tetragonal CoNi<sub>5</sub>Al (I4mm)
functional: PET-OMat-S (machine-learned potential)
formation energy from the elements: -0.1 eV/atom

monoclinic Ag<sub>2</sub>CO<sub>3</sub>, uniaxial strain ∥ [100]: -1.5%
functional: HSE06
theoretical smallest direct gap: 2.682 eV

tetragonal TaVGe (I4/mmm)
functional: SevenNet-l3i5 (machine-learned potential)
remark: without LO-TO splitting
ω<sub>max</sub>(Γ): 317 cm-1

cubic Ti<sub>3</sub>Si (Fm-3m)
functional: MACE-MPA-0 (machine-learned potential)
formation energy from the elements: -0.3 eV/atom

tetragonal Ag<sub>3</sub>In (I4/mmm), uniaxial strain ∥ [001]: +0.8%
functional: r2SCAN
V/N: 18 Å³ per atom
expt.: unstrained Ag3In (Pm-3m): volume 17.79 Å³/atom (diffraction)

tetragonal TiTa<sub>2</sub>Ge<sub>2</sub> (P4/mbm)
functional: PBEsol
V/N: 16 Å³ per atom

β-BeO
functional: DD-RSH-CAM
theoretical electronic band gap: 11.4 eV
expt.: BeO (wurtzite, P63mc): band gap 10.63 eV (77 K, direct)

orthorhombic NaSbO<sub>3</sub> (Cmcm)
functional: MACE-MPA-0+D3(BJ) (machine-learned potential)
formation energy from the elements: -1.8 eV/atom

Hf3ScAs2 (P-4m2)
functional: HSE06
density of electronic states g(E) within roughly 0.2 eV on either side of the Fermi level: 0.511 states/eV per atom

BeCdHg4Zn2Te8 (Cm), at 4 GPa
functional: r2SCAN
cell parameter a: 29.90 Å
unit-cell parameter b: 4.330 Å
c: 7.546 Å
crystal density: 7.291 g/cc
average nearest-neighbour interatomic distance: 2.628 Å
smallest first-neighbour distance of tellurium: 2.412 Å

Sn4PtS10 (C2/m)
functional: rev-vdW-DF2
hole effective mass (harmonic mean over directions): 0.698 m0

Hf2CoCu3Al2 (P3m1), -0.8% uniaxial strain along [11-20]
functional: GAM
V/N: 15 Å³ per atom

KAuCl₄ (potassium tetrachloroaurate) (P2₁/c, monoclinic)
functional: PBEsol
electron effective mass: 0.84 m0

cubic TiPdNiGa (F-43m)
functional: MACE-MPA-0 (machine-learned potential)
second-order elastic constant C<sub>11</sub>: 142.2 GPa
second-order elastic constant C<sub>12</sub>: 150.7 GPa
second-order elastic constant C<sub>44</sub>: 62.93 GPa

ZrHg2Sb (I-4m2), -2.4% biaxial strain in the (001) plane, other dimensions held
functional: PET-MAD-S 1.6 (machine-learned potential)
energy difference ΔE with respect to the unstrained lattice: 16.14 meV/atom
average in-plane stress (σ<sub>xx</sub> + σ<sub>yy</sub>)/2 (tensile > 0): -5.275 GPa

monoclinic Ba<sub>2</sub>As<sub>2</sub>O<sub>7</sub> (C2/m)
functional: MACE-MPA-0 (machine-learned potential)
frequency of the lowest Γ-point optical mode (negative values denote imaginary frequencies): -54.68 cm-1